MACE-MPA-0 (machine-learned potential) predicts that VFeF6 (space group No. 148) ((0001) plane strained biaxially by -2%) (remark: without LO-TO splitting) has a highest optical phonon frequency at Γ of 514 cm⁻¹.
DFT-PBEsol gives MgZnCuInS4 (space group I-4) (+4.5% shear strain between [001] and [110]) (remark: without LO-TO splitting) a highest optical phonon frequency at Γ of 351 cm⁻¹.
DFT-r2SCAN gives IrGe2 (space group Pnnm) (remark: without LO-TO splitting) a highest optical phonon frequency at Γ of 269 cm⁻¹.
DFT-HSE06 gives LaNi2Ga2 (space group No. 139) (in the LaAg2Ga2 lattice) (remark: without LO-TO splitting) a highest optical phonon frequency at Γ of 200 cm⁻¹.
DFT-r2SCAN gives Rb2AlH5 (space group No. 123) (remark: without LO-TO splitting) a highest optical phonon frequency at Γ of 1507 cm⁻¹.
PET-OMat-S+D3(BJ) (machine-learned potential) gives RbLiTe (space group No. 187) (remark: without LO-TO splitting) a highest optical phonon frequency at Γ of 347 cm⁻¹.
PET-MAD-S 1.6 (machine-learned potential) gives Na2BaP2 (space group I4/mmm) (remark: without LO-TO splitting) a highest optical phonon frequency at Γ of 396 cm⁻¹.
PET-OMat-S (machine-learned potential) predicts that V3N (space group No. 182) (remark: without LO-TO splitting) has a highest optical phonon frequency at Γ of 666 cm⁻¹.
DFT-PBEsol predicts that MnAu4 (space group No. 87) (remark: without LO-TO splitting) has a highest optical phonon frequency at Γ of 170 cm⁻¹.
DFT (LDA) gives Ti2N2O (space group Cmc21) (remark: without LO-TO splitting) a highest optical phonon frequency at Γ of 888 cm⁻¹.
HSE06+D3(BJ) gives SnBrI3 (space group No. 4) (P = 3 GPa) (remark: doubtful; without LO-TO splitting) a highest optical phonon frequency at Γ of 274 cm⁻¹.
r2SCAN+rVV10 predicts that SrPbMg2O2S2 (space group No. 156) (remark: without LO-TO splitting) has a highest optical phonon frequency at Γ of 648 cm⁻¹.
DFT-r2SCAN gives Pb4Se2STe (space group No. 8) (remark: without LO-TO splitting) a highest optical phonon frequency at Γ of 170 cm⁻¹.
SevenNet-l3i5 (machine-learned potential) gives La2Ag2O5 (space group No. 12) (-4.5% (100) biaxial strain, out-of-plane dimension fixed) (remark: without LO-TO splitting) a highest optical phonon frequency at Γ of 636 cm⁻¹.
DFT-r2SCAN predicts that Pb3SrNb2O9 (space group P-3m1) (remark: without LO-TO splitting) has a highest optical phonon frequency at Γ of 860 cm⁻¹.
DFT-PBEsol gives WC-type RuB ((11-20) plane strained biaxially by +2.4%) (remark: without LO-TO splitting) a highest optical phonon frequency at Γ of 520 cm⁻¹.
vdW-DF3-opt2 gives BaIr2As2 (space group No. 139) (remark: without LO-TO splitting) a highest optical phonon frequency at Γ of 254 cm⁻¹.
DFT-r2SCAN gives RuCuAl (space group No. 63) (remark: without LO-TO splitting) a highest optical phonon frequency at Γ of 399 cm⁻¹.
DFT-r2SCAN predicts that IrPt5Ni3 (space group No. 157) (remark: without LO-TO splitting) has a highest optical phonon frequency at Γ of 259 cm⁻¹.
DFT-HSE06 gives CaFe2As2 (space group P-3m1) (remark: not the ground state; doubtful; without LO-TO splitting) a highest optical phonon frequency at Γ of 244 cm⁻¹.
DFT-PBEsol gives BaBiAsO6 (space group No. 149) (remark: without LO-TO splitting) a highest optical phonon frequency at Γ of 637 cm⁻¹.
Experiment gives ThO2 (Fm-3m) a highest zone-centre phonon of 466 cm⁻¹ (by Raman spectroscopy, on a single crystal). DFT-r2SCAN gives fluorite ThO2 (remark: without LO-TO splitting) a highest optical phonon frequency at Γ of 452 cm⁻¹.
DFT-PBEsol predicts that Sc2RuPt (space group No. 123) ((100) plane strained biaxially by +1%) (remark: without LO-TO splitting) has a highest optical phonon frequency at Γ of 327 cm⁻¹.
DFT-r2SCAN gives La4Cd3Ga (space group No. 166) (remark: without LO-TO splitting) a highest optical phonon frequency at Γ of 118 cm⁻¹.
PBEsol+D3(BJ) gives CsRbH2Cl4 (space group No. 97) (remark: without LO-TO splitting) a highest optical phonon frequency at Γ of 1270 cm⁻¹.
DFT-r2SCAN gives Ni3Zn (space group Pm-3m) (on the lattice of Ni3Al) (remark: without LO-TO splitting) a highest optical phonon frequency at Γ of 286 cm⁻¹.
DFT-HSE06 gives CoAlF5 (space group Immm) (remark: without LO-TO splitting) a highest optical phonon frequency at Γ of 725 cm⁻¹.
DFT-PBEsol predicts that CsK2Br3 (space group P-3m1) (remark: without LO-TO splitting) has a highest optical phonon frequency at Γ of 141 cm⁻¹.
PET-OMAD-S (machine-learned potential) predicts that Heusler ScPd2In (space group No. 225) (in the TiPd2In lattice) (remark: without LO-TO splitting) has a highest optical phonon frequency at Γ of 238 cm⁻¹.
HSE12s gives CaAuZn2Sn (space group I4mm) (on the lattice of CaAuZn2Ge) (remark: without LO-TO splitting) a highest optical phonon frequency at Γ of 210 cm⁻¹.
rVV10 gives PdSnTe4 (space group No. 12) (remark: without LO-TO splitting) a highest optical phonon frequency at Γ of 170 cm⁻¹.
Experimentally, BaBiO3 (monoclinic distorted perovskite, C2/m) has a highest zone-centre phonon of 570 cm⁻¹ (Raman scattering). MACE-MPA-0 (machine-learned potential) gives BaBiO3 (space group No. 146) (remark: without LO-TO splitting) a highest optical phonon frequency at Γ of 519 cm⁻¹.